Computed values

In the lab, CdSiO3 (P21/c) shows a volume of 12.62 Å³/atom (293 K, diffraction). According to MACE-MPA-0 (machine-learned potential), CdSiO3 (space group #12) has an average volume per atom of 12.4 Å^3/atom.
According to PET-OMAD-S+D3(BJ) (machine-learned potential), Mo2SSe3 (space group Imm2) (-1% biaxial strain in the (010) plane) has an average volume per atom of 17.8 Å^3/atom.
According to PET-MAD-S 1.6 (machine-learned potential), ordered Si0.5Ge0.5 (space group #166) (biaxially strained by -0.5% in the (0001) plane) has an average volume per atom of 21.2 Å^3/atom.
According to SevenNet-0 (machine-learned potential), ilmenite MgSnO3 has an average volume per atom of 11.7 Å^3/atom.
According to DFT (PBE), ZrPbSi2O8 (space group #47) (at a pressure of 10 GPa) has an average volume per atom of 10.6 Å^3/atom.
According to RPBE, CuGaSSe (space group #9) (biaxially strained by -1.2% in the (100) plane) has an average volume per atom of 22.0 Å^3/atom.
At the PET-MAD-S 1.6 (machine-learned potential) level, NaNbN2 (space group #166) (biaxially strained by +3% in the (0001) plane) shows an average volume per atom of 12.4 Å^3/atom.
According to optB88-vdW, ordered PbS0.5Te0.5 (space group #166) (biaxially strained by +1% in the (11-20) plane) has an average volume per atom of 32.6 Å^3/atom.
At the SevenNet-l3i5 (machine-learned potential) level, V2AlC MAX phase (uniaxial [11-20] strain of +2.4%) shows an average volume per atom of 12.2 Å^3/atom.
According to GFN1-xTB (tight binding), GeSi2 (space group #44) has an average volume per atom of 22.7 Å^3/atom.
At the PBE+D3(BJ) level, Hg2Sb2Te5 (space group P-3m1) (+1% biaxial strain in the (0001) plane) shows an average volume per atom of 29.8 Å^3/atom.
According to SevenNet-l3i5 (machine-learned potential), TaSbS5 (space group #63) has an average volume per atom of 37.7 Å^3/atom.
At the r2SCAN meta-GGA level, ThIr2Si2 (space group #129) (biaxially strained by +3% in the (001) plane) shows an average volume per atom of 17.9 Å^3/atom.
According to r2SCAN meta-GGA, ZrTiMo2Si4 (space group #25) (uniaxial [001] strain of +2%) has an average volume per atom of 15.9 Å^3/atom.
At the DFT (PBEsol) level, WSiC2 (space group P3m1) shows an average volume per atom of 11.5 Å^3/atom.
At the DFT (PBE) level, RuCo2PtSi8 (space group P4/mmm) shows an average volume per atom of 14.2 Å^3/atom.